{"compound": "AuCu3-type Pd3La", "method": "PET-OMat (a learned potential that was trained on PBE), at its own relaxed structure and not DFT's", "formation energy [eV/atom]": -0.8}
{"compound": "Cr2ZnSe4", "space_group": "Fd-3m", "method": "RPBE", "formation energy [eV/atom]": -0.6}
{"compound": "Hg3Bi2S2Cl8", "space_group": "C2/m", "method": "LAK", "computed band gap [eV]": 3.4, "measured": "band gap 3.26 eV (optical measurement)"}
{"compound": "InKS2", "space_group": "C2/c", "method": "PBE+D3", "formation energy [eV/atom]": -1.0}
{"compound": "Na2SiO3", "space_group": "Cmc21", "method": "PBEsol", "formation energy [eV/atom]": -2.4, "measured": "formation enthalpy -363 kcal/mol (298 K)"}
{"compound": "cadmium thiochromite thiospinel", "method": "LDA", "remark": "of the electrons alone, at long wavelengths", "refractive index": 3.59, "birefringence": 0.000, "measured": "refractive index 2.84 (spinel, at 10000 nm, 298 K, ellipsometry)"}
{"compound": "Ho2Ba3P4S16", "space_group": "Pbcn", "method": "revTPSS", "lattice constant a [Å]": 19.185, "lattice constant b [Å]": 10.326, "lattice constant c [Å]": 12.652, "measured": "a = 19.088, b = 10.248, c = 12.565 Å (293 K, diffraction, on the paper's own axes)"}
{"compound": "CeB6", "space_group": "Pm-3m", "method": "vdW-DF2", "remark": "in its own antiferromagnetic order", "net magnetic moment [μB/atom]": 0.0}
{"compound": "CsCl-type thallium monochloride", "method": "AM05", "elastic constant C33 [GPa]": 42.4, "elastic constant C44 [GPa]": 7.4, "elastic constant C66 [GPa]": 7.4, "measured": "C44 7.6 GPa (single crystal)"}
{"compound": "AsI3 (arsenous iodide)", "space_group": "R-3", "method": "OFR2", "remark": "it relaxed far from the starting structure", "volume [Å³/atom]": 37, "measured": "volume 40.19 Å³/atom (diffraction)"}
{"compound": "β-iron disilicide", "method": "vdW-DF-cx", "volume [Å³/atom]": 12, "measured": "volume 12.54 Å³/atom (diffraction)"}
{"compound": "Na2Zn3Se4O12", "space_group": "C2/c", "method": "HSEsol", "lattice constant a [Å]": 12.191, "lattice constant b [Å]": 6.642, "lattice constant c [Å]": 14.530, "cell angle β [degrees]": 90.21}